Simulation summary

Within SevenNet-0 (machine-learned potential), Y2ZnTiO6 [R-3] is found to have a lowest ω_opt(Γ) (< 0 if imaginary) of 72.03 cm^-1.
Na3BiS4 [I-43m] was studied in r2SCAN, where its me* equals 0.65 m₀.
Experiment gives CoSi2 (Fm-3m) a volume of 12.87 Å³/atom (diffraction). Within PET-OMAD-S (machine-learned potential), fluorite-type cobalt disilicide is found to have a volume of 12.5 Å^3/atom.
Na2PdH6 [Fm-3m] was studied in r2SCAN+D3(BJ), where its lowest ω_opt(Γ) (< 0 if imaginary) equals 154.2 cm^-1, its relative permittivity εr (electronic contribution, averaged over directions) equals 3.393, its n_avg (long-wavelength limit, mean over directions) equals 1.842 and its birefringence Δn (ne − no) equals 0.000.
Within r2SCAN, RhGa2 [I4/mcm] (remark: doubtful) is found to have a lowest ω_opt(Γ) (< 0 if imaginary) of 111.5 cm^-1.
InGaAl2Sb4 [Pmm2] was studied in PBEsol, where its formation energy equals -0.10 eV atom⁻¹.
Within PET-OMat-S (machine-learned potential), YZrTi2P2 [I4mm] is found to have a Hill shear modulus of 73.62 GPa, a Hill Young's modulus EH of 182.6 GPa, an elastic constant C11 of 184.4 GPa, an elastic constant C12 of 98.05 GPa, an elastic constant C13 of 70.65 GPa and an elastic constant C33 of 207.5 GPa.
Within PET-OMAD-S (machine-learned potential), Rb2TlKH4 [Cmmm] is found to have a B0 of 16 GPa.